PtCeSi2 in No. 63 by DFT (PBE) → spin polarisation near the Fermi level 53.98 %, largest local magnetic moment (spin contribution) 0.341 μB; vs experiment: ordered moment = 0.45 μB (CeNiGe2-type orthorhombic, powder, for Ce, 0.3 K, neutron diffraction)
SrCaMn2Bi4 in P4mm, -2.4% uniaxial strain along [100] by DFT (PBEsol) (remark: not the ground state) → spin polarisation near the Fermi level -23.08 %, largest local magnetic moment (spin contribution) 3.789 μB, strain energy E_s 2.747 meV/atom, uniaxial normal stress (compression negative) -1.384 GPa
NbTiCrN3 in No. 156, (0001) plane strained biaxially by -3%, remaining dimensions unchanged by DFT (PBE) → spin polarisation near the Fermi level -0.20 %, mean in-plane stress (negative in compression) -22.58 GPa
RuCo in No. 166 by DFT (PBEsol) (remark: not the ground state; doubtful) → spin polarisation near the Fermi level 2.45 %, largest local magnetic moment (spin contribution) 0.628 μB
Fe2Ca3O6 in No. 139 by DFT (LDA) → spin polarisation near the Fermi level -35.72 %, largest local magnetic moment (spin contribution) 2.155 μB
L12 Pt3Mn in No. 221 by DFT (PBEsol) → spin polarisation near the Fermi level 28.95 %, largest local magnetic moment (spin contribution) 3.698 μB, isotropically averaged Drude plasma energy 6.104 eV, ⟨ρλ⟩ (orientational average) 7.625 10⁻¹⁶ Ω m²; vs experiment: ordered moment = 3.64 μB (Cu3Au type, for Mn, ordered state)
Sb2TaOsO8 in I-4 by DFT (PBE) → spin polarisation near the Fermi level -27.32 %
V2YLaO6 in No. 123 by PBEsol+U (remark: not the ground state; doubtful) → spin polarisation near the Fermi level 42.51 %, largest local magnetic moment (spin contribution) 0.913 μB
NbMoCo6 in P-6m2, -1.5% uniaxial strain along [0001] by DFT (PBE) → spin polarisation near the Fermi level 3.82 %, largest local magnetic moment (spin contribution) 0.424 μB, strain energy E_s 3.636 meV/atom, uniaxial normal stress (compression negative) -5.744 GPa
VZrN2 in No. 123 by DFT (LDA) (remark: doubtful) → spin polarisation near the Fermi level 19.59 %, largest local magnetic moment (spin contribution) 0.386 μB
ZnCuMn6N2 in No. 123 by DFT (LDA) → spin polarisation near the Fermi level 7.10 %
VTi3O6 in No. 146, ε_[11-20] = +0.75%, uniaxial by DFT (PBEsol) (remark: doubtful: the average over energy may be far from the value at the Fermi level itself, and can even change the other way) → spin polarisation near the Fermi level -41.99 %
Mn3NiN in Pm-3m by DFT (PBEsol) → spin polarisation near the Fermi level 4.15 %
WVZr2S8, freestanding sheet by DFT (PBEsol) (remark: not the ground state; doubtful) → spin polarisation near the Fermi level 29.72 %, largest local magnetic moment (spin contribution) 0.948 μB
FeCoNi2 in Pmma, on the lattice of FePtNi2 by DFT (PBEsol) → spin polarisation near the Fermi level -64.83 %, largest local magnetic moment (spin contribution) 2.896 μB
VTe2, freestanding sheet, +1% equibiaxial in-plane strain by DFT (PBEsol) → spin polarisation near the Fermi level -20.79 %, strain energy E_s 0.777 meV/atom, mean normal membrane stress (tension positive) 0.648 N/m
CuMgGe2O4 in No. 6 by DFT (PBE) → spin polarisation near the Fermi level -15.40 %
cubic RuSrO3 by DFT (PBEsol) → spin polarisation near the Fermi level 9.15 %, E − E(I4/mcm) 24.68 meV/atom
Ir6TiBaSi4 in No. 191 by DFT (PBE) → spin polarisation near the Fermi level 30.98 %, largest local magnetic moment (spin contribution) 0.863 μB
Co3Ta in No. 156, P = 5 GPa by DFT (PBEsol) (remark: doubtful) → spin polarisation near the Fermi level -14.41 %, largest local magnetic moment (spin contribution) 0.887 μB
NiFeSr2O6 in No. 123 by rSCAN (remark: doubtful) → spin polarisation near the Fermi level 3.60 %
Co8SiGe3 in No. 187 by DFT (PBE) → spin polarisation near the Fermi level -1.16 %, largest local magnetic moment (spin contribution) 0.062 μB
Ru2CaSrO6 in No. 123, P = 12 GPa by DFT (PBEsol) → spin polarisation near the Fermi level 8.71 %
MoLu2N2O2 in No. 187, P = 2.5 GPa by DFT (PBE) (remark: doubtful) → spin polarisation near the Fermi level -40.93 %